Calculated properties

[AM05] alpha-KHF2: cell parameter a = 5.710 Å, unit-cell parameter c = 6.883 Å [experiment: a = 5.681, c = 6.824 Å (tetragonal)]
[revPBE] monoclinic MoF5 (No. 12) (remark: it relaxed far from the starting structure): cell parameter a = 11.861 Å, b-axis length = 15.582 Å, unit-cell parameter c = 6.889 Å, ∠(a, c) = 80.39 ° [experiment: a = 9.65, b = 14.245, c = 5.31 Å (293 K, powder XRD, on the paper's own axes)]
[AM05] CuMnO2 (C2/m): cell parameter a = 5.556 Å, b-axis length = 2.845 Å, unit-cell parameter c = 5.862 Å, ∠(a, c) = 103.71 ° [experiment: a = 5.592, b = 2.883, c = 5.892 Å (on the paper's own axes)]
[B3LYP] ilmenite NiTiO3: electronic part of the relative permittivity (ε_el) = 5.27
[DFT-PBEsol] pyrite-type SiAs2 (No. 205): formation energy = -0.02 eV per atom [experiment: SiAs2 (Pbam): formation enthalpy -11.1 kJ/mol (298 K, direct synthesis drop calorimetry)]
[vdW-DF3-opt2] alpha-CaSiN2: cell parameter a = 5.107 Å, b-axis length = 10.168 Å, unit-cell parameter c = 14.846 Å [experiment: a = 5.123, b = 10.207, c = 14.823 Å (150 K, diffraction, on the paper's own axes)]
[HSEsol] GdScO3 (Pnma): formation energy = -3.75 eV per atom
[DD-RSH-CAM with spin-orbit coupling] orthorhombic AgIO3 (No. 29), cell and ions relaxed in r2SCAN+rVV10: computed band gap E_g = 5.06 eV [experiment: band gap 3.4 eV (approximate value)]
[r2SCAN+rVV10] chalcopyrite LiGaTe2: cell parameter a = 6.335 Å, unit-cell parameter c = 11.754 Å [experiment: a = 6.338, c = 11.701 Å (chalcopyrite, 300 K, powder XRD)]
[r2SCAN+rVV10, corrected for spin-orbit coupling] Nb2SnC MAX phase (No. 194): formation energy = -0.52 eV per atom
[r2SCAN with independent particles and HSE06's gap, where absorption reaches 1 per μm] calciotantite (CaTa4O11), geometry optimized with r2SCAN (remark: by direct transitions alone, 0.09 eV above the indirect gap): computed optical bandgap (E_g^opt) = 5.23 eV [experiment: band gap 4.4 eV (powder)]
[RPBE] YbTe (Fm-3m): K_0 = 32 GPa [experiment: bulk modulus 46 GPa (298 K)]
[DFT-PBEsol] columbite-type MgNb2O6: electronic part of the relative permittivity (ε_el) = 4.94
[BEEF-vdW] CdI2-type ZrSe2: formation energy = -1.34 eV per atom
[PBEsol-1/2] Rb3Ti3O(PO4)3(P2O7) (Pca21), on the r2SCAN structure: computed lowest direct bandgap = 4.05 eV [experiment: band gap 3.54 eV (orthorhombic, UV-Vis diffuse reflectance)]
[PBE0] ErPdSb (F-43m) (remark: 4f levels left out): computed band gap E_g = 1.00 eV [experiment: band gap 0.28 eV (polycrystal, Arrhenius slope of high-temperature resistivity)]
[DFT-PBE] tetragonal Nd4InSbS9 (No. 96): cell volume per atom = 24.6 Å³ per atom [experiment: volume 23.53 Å³/atom (293 K, diffraction)]
[DFT-r2SCAN] tetragonal Heusler Rh2FeSn: cell volume per atom = 14.9 Å³ per atom
[PBE0] cubic KI (No. 225): C33 = 25.5 GPa, C44 = 3.9 GPa, C66 = 3.9 GPa [experiment: C44 3.7 GPa (rocksalt)]
[RPBE] L12 ZrRh3: cell volume per atom = 15.8 Å³ per atom [experiment: volume 14.68 Å³/atom (diffraction)]
[r2SCAN+D4] rock-salt GdN: cell parameter a = 4.959 Å [experiment: a = 4.986 Å (298 K)]
[r2SCAN+U] monoclinic CePO4 (No. 14): site-resolved spin magnetic moment of Ce = 0.95 μB
[vdW-DF2] SrGeO3 (Pm-3m): C33 = 236 GPa, C44 = 124 GPa, C66 = 124 GPa
[DFT-HSE06] tetragonal Bi2O2Se (No. 139): computed lowest direct bandgap = 2.19 eV
[DFT-PBE] orthorhombic Pd(IO3)2 (No. 61): cell parameter a = 6.520 Å, b-axis length = 6.644 Å, unit-cell parameter c = 14.518 Å [experiment: a = 5.839, b = 6.037, c = 15.071 Å (293 K, diffraction, on the paper's own axes)]
[r2SCAN+D3] thenardite (Na2SO4) (Fddd): cell volume per atom = 12.2 Å³ per atom [experiment: volume 12.67 Å³/atom (diffraction)]
[DFT (LDA)] delta-MoN (No. 186): K_0 = 387 GPa [experiment: bulk modulus 345 GPa (powder, synchrotron X-ray diffraction in a diamond anvil cell)]
[B3LYP] langasite-type Sr3Ga3TaSi2O14: ε_s = 13.4 [experiment: static permittivity 11.8 (langasite type, single crystal, along a, 298 K)]
[DFT (LDA)] macedonite (PbTiO3): formation energy = -2.62 eV per atom [experiment: formation enthalpy -1195 kJ/mol (298 K)]
[HSEsol] β-PbO2: cell parameter a = 4.923 Å, unit-cell parameter c = 3.347 Å [experiment: a = 4.946, c = 3.379 Å (rutile)]
[HSEsol] trigonal LiSrAlF6 (No. 163): cell volume per atom = 12.5 Å³ per atom
[DFT-HSE06] orthorhombic perovskite BaZrS3, cell and ions relaxed in r2SCAN+rVV10: computed lowest direct bandgap = 1.80 eV [experiment: band gap 1.78 eV (powder, diffuse reflectance)]